First-principles data

PET-MAD-S 1.6 (machine-learned potential) gives rhombohedral ordered Cs₀.₅K₀.₅Br (R-3m, rhombohedral) (under an applied pressure of 3 GPa) a V/N of 35.8 Å3/atom.

r2SCAN meta-GGA predicts that LiAuH2 (R-3m) (+3% uniaxial strain along [0001]) has a V/N of 10.8 Å3/atom.

HSE06 hybrid DFT predicts that orthorhombic HgCd₂S₂Te (Imm2, orthorhombic) has a V/N of 28.6 Å3/atom.

HSE06 hybrid DFT gives rhombohedral CsGeBr₃ a V/N of 37.9 Å3/atom.

r2SCAN+rVV10 gives trigonal CdGeTeO₆ (P312, trigonal) a V/N of 11.8 Å3/atom.

PET-OMAD-S (machine-learned potential) gives rhombohedral Ge₉C₅ (R3m, rhombohedral) a V/N of 14.5 Å3/atom.

PET-OMAD-S (machine-learned potential) gives orthorhombic FeAs₂ (Pnnm, orthorhombic) a V/N of 14.8 Å3/atom. As measured, it has a volume of 15.19 Å³/atom (diffraction).

MACE-MPA-0 (machine-learned potential) predicts that cubic GaAgPdHf (F-43m, cubic) has a V/N of 17.2 Å3/atom.

PET-OMAD-S (machine-learned potential) gives Li2MgIn (Fm-3m) a V/N of 18.3 Å3/atom.

BEEF-vdW gives CuO (P3m1) a V/N of 11.9 Å3/atom. As measured, CuO (C2/c) has a volume of 10.13 Å³/atom (diffraction).

CHGNet 0.3.0 (machine-learned potential) gives wurtzite BeO (P6₃mc, hexagonal) (uniaxial [1-100] strain of +1%) a V/N of 7.1 Å3/atom. As measured, unstrained BeO (P63mc) has a volume of 6.90 Å³/atom (diffraction).

r2SCAN meta-GGA predicts that cubic IrNbTaTi (F-43m, cubic) has a V/N of 16.1 Å3/atom.

M06-SX predicts that ScInN2 (P4/nmm) has a V/N of 12.0 Å3/atom.

r2SCAN+D3(BJ) predicts that trigonal TaZrSeTe₃ (P3m1, trigonal) (under biaxial strain of +0.5% in the (0001) plane) has a V/N of 27.7 Å3/atom.

PET-OMat-S (machine-learned potential) gives rhombohedral ordered Ga₀.₂In₀.₈As₀.₆Sb₀.₄ (R3m, rhombohedral) a V/N of 31.1 Å3/atom.

r2SCAN+D3(BJ) gives 1T-PtS2 (P-3m1) a V/N of 18.5 Å3/atom. In experiments on it, the volume is 18.26 Å³/atom (diffraction).

rev-vdW-DF2 predicts that monoclinic BiBr₃ (C2/m, monoclinic) has a V/N of 36.5 Å3/atom. In the lab, BiBr3 (C2/m) shows a volume of 36.37 Å³/atom (diffraction).

SevenNet-0 (machine-learned potential) predicts that orthorhombic SnPb₂SSe₂ (Fmm2, orthorhombic) has a V/N of 28.4 Å3/atom.

r2SCAN meta-GGA gives orthorhombic TiZn₂Se₂S₂ (Fmm2, orthorhombic) a V/N of 23.5 Å3/atom.

r2SCAN+D3(BJ)-ATM predicts that monoclinic Ti₂LaKO₆ (C2/m, monoclinic) (uniaxial [010] strain of +2%) has a V/N of 17.0 Å3/atom.

GGA-PBEsol predicts that orthorhombic Al₄PdNiRu₄ (Amm2, orthorhombic) (uniaxial [001] strain of -1.5%) has a V/N of 13.1 Å3/atom.

HSE06 hybrid DFT gives tetragonal ZnBeS₂ (I-42d, tetragonal) a V/N of 16.9 Å3/atom.

LAK predicts that hexagonal ZnTe (P6₄22, hexagonal) has a V/N of 27.5 Å3/atom. When ZnTe (F-43m) is measured, the volume is 28.22 Å³/atom (diffraction).

GGA-PBEsol predicts that orthorhombic Os₂LaB₂ (Fddd, orthorhombic) has a V/N of 15.1 Å3/atom.